In3Ga3P2As4 (No. 6); PET-OMat-S (machine-learned potential); VRH shear modulus G 32.17 GPa; VRH Young's modulus 81.21 GPa; highest Gamma-point phonon wavenumber of the calculated cell 315.1 cm⁻¹; formation energy referenced to the Pm phases of In3PAs2 and Ga3PAs2 20.59 meV atom⁻¹; ν_VRH 0.262; theoretical Vickers hardness (Hv, empirical model) 4.857 GPa
SrCaInN (No. 63); PET-MAD-S 1.6 (machine-learned potential); VRH shear modulus G 28.36 GPa; VRH Young's modulus 69.12 GPa; ν_VRH 0.219; longitudinal wave velocity of the polycrystalline aggregate 4.244 km/s; aggregate shear-wave velocity VS 2.546 km/s; elastic-constant Debye temperature TD 289.3 K
Pd3Pt3CoAl2 (Cm); PET-OMat-S (machine-learned potential); VRH shear modulus G 54.45 GPa; VRH Young's modulus 148.1 GPa; highest Gamma-point phonon wavenumber of the calculated cell 321.5 cm⁻¹; formation energy referenced to the Fmmm phases of Pd6CoAl2 and Pt6CoAl2 -10.34 meV atom⁻¹; ν_VRH 0.359; longitudinal wave velocity of the polycrystalline aggregate 4.384 km/s
rutile TiO2 (P42/mnm); DFT (PBEsol); VRH shear modulus G 112.1 GPa; VRH Young's modulus 289.1 GPa; single-crystal elastic constant C11 278.1 GPa; single-crystal elastic constant C12 195.5 GPa; single-crystal elastic constant C13 162.1 GPa; single-crystal elastic constant C33 500.0 GPa; vs experiment: shear modulus = 115 GPa (rutile, isotropic average), Young's modulus = 290 GPa (rutile), C11 = 273 GPa (rutile, single crystal, 293 K), C12 = 176 GPa (rutile, single crystal, 293 K), C13 = 147 GPa (rutile, single crystal), C33 = 483.95 GPa (rutile, single crystal, 298 K)
wurtzite HgTe (P63mc); PET-OMAD-S (machine-learned potential); VRH shear modulus G 10.02 GPa; VRH Young's modulus 27.62 GPa; single-crystal elastic constant C11 51.77 GPa; single-crystal elastic constant C12 35.84 GPa; single-crystal elastic constant C13 25.36 GPa; single-crystal elastic constant C33 63.82 GPa; vs experiment: HgTe (F-43m): shear modulus = 14.7 GPa, Young's modulus = 39.4 GPa (290 K, Hill average from single-crystal stiffnesses)
V2MoSi (No. 131); PET-OMat-S (machine-learned potential); VRH shear modulus G 112.0 GPa; VRH Young's modulus 283.4 GPa; single-crystal elastic constant C11 364.6 GPa; single-crystal elastic constant C12 121.7 GPa; single-crystal elastic constant C13 117.3 GPa; single-crystal elastic constant C33 369.4 GPa
MgCd2Y3Cu3 (No. 38); PET-MAD-S 1.6 (machine-learned potential); VRH shear modulus G 28.36 GPa; VRH Young's modulus 73.98 GPa; highest Gamma-point phonon wavenumber of the calculated cell 244.6 cm⁻¹; formation energy referenced to the P-62m phases of MgYCu and CdYCu -6.893 meV atom⁻¹; ν_VRH 0.304; longitudinal wave velocity of the polycrystalline aggregate 4.016 km/s
ordered CsI0.5Br1.5 (No. 8); CAM-B3LYP; VRH shear modulus G 2.09 GPa; VRH Young's modulus 5.65 GPa; highest Gamma-point phonon wavenumber of the calculated cell 211.4 cm⁻¹; ν_VRH 0.349; longitudinal wave velocity of the polycrystalline aggregate 1.659 km/s; aggregate shear-wave velocity VS 0.799 km/s